First-principles data

compound  symmetry  case  method  remark  result  expt.
rock-salt SnS  Fm-3m  on the lattice of SnSe  DFT-PBE  -  longitudinal wave speed cL in a polycrystal 3.870 km s⁻¹; transverse sound velocity vt of the polycrystalline aggregate 2.361 km s⁻¹; Debye temperature from elastic wave velocities 256.8 K  unstrained SnS (Pnma): longitudinal speed of sound = 3715 m/s (ultrasonic pulse echo), transverse speed of sound = 1701 m/s (ultrasonic pulse echo), Debye temperature = 198 K (from elastic constants, ultrasonic pulse echo)
ordered GaP0.75As0.25  Cm  -  r²SCAN+D3(BJ)  -  formation energy per atom -0.5 eV atom⁻¹  -
ordered WS1.25Se0.75  P3m1  -1% (0001) biaxial strain  PBE+D3(BJ)  -  calculated lowest direct bandgap 1.082 eV  -
Li6SbBi  R-3m  +1% (0001) biaxial strain  PET-OMAD-S+D3(BJ) (machine-learned potential)  -  average volume per atom 17 Å3/atom  -
K2Zn6O7  P42/mnm  -0.8% (001) biaxial strain  DFT-r2SCAN  -  unit-cell parameter a 10.76 angstrom; unit cell dimension c 3.355 angstrom; density ρ 4.980 g/cm^3; average nearest-neighbor distance 2.035 angstrom; d_min(Zn–first shell) 1.870 angstrom; largest Zn–ligand distance in the first coordination shell 2.023 angstrom  -
Sn2BiTaO6  R-3  -  DFT-PBE  without LO-TO splitting  maximum zone-center phonon frequency (no LO-TO splitting) 721 1/cm  -
CaMg2As2  P-3m1  -  MACE-MPA-0+D3(BJ) (machine-learned potential)  -  G_Hill 37.81 GPa; polycrystalline Young's modulus (Hill) 93.35 GPa; elastic stiffness coefficient c11 111.2 GPa; elastic stiffness coefficient c12 43.51 GPa; elastic stiffness coefficient c13 30.80 GPa; elastic stiffness coefficient c33 97.85 GPa  -
GaAl4P5  Cm  +2% biaxial strain in the (001) plane, other dimensions held  PBE0@PBE  -  calculated band gap 2.8 eV  -
Cs4HfSnI12  R-3m  -  HSE06@PBE  -  calculated lowest direct bandgap 1.342 eV  -
Ir3Pb2Se2  R-3m  -  DFT-r2SCAN  -  density ρ 13.21 g/cm^3; unit-cell parameter a 5.813 angstrom; average distance from the Ir site to its 2 nearest neighbors 2.442 angstrom  -
Hf4CN3  Pm-3m  -  PET-OMat-S (machine-learned potential)  -  average volume per atom 12 Å3/atom  -
Sc2ZnSnO6  P-6m2  at p = 2 GPa  DFT-PBEsol  -  average volume per atom 12 Å3/atom  -
cubic gallium arsenide  -  -  DFT-PBEsol  -  average volume per atom 23 Å3/atom  volume = 22.59 Å³/atom (diffraction)
RuFe  R-3m  -  PET-OMat-S (machine-learned potential)  not the ground state  average volume per atom 13 Å3/atom  -
Cs2OsBr6  Fm-3m  -  DFT (LDA)  -  calculated band gap 0.0 eV  -
Ge2Si5C5  P3m1  -  DFT-r2SCAN  -  density of states within about 0.4 eV of the Fermi energy 0.175 states/eV per atom  -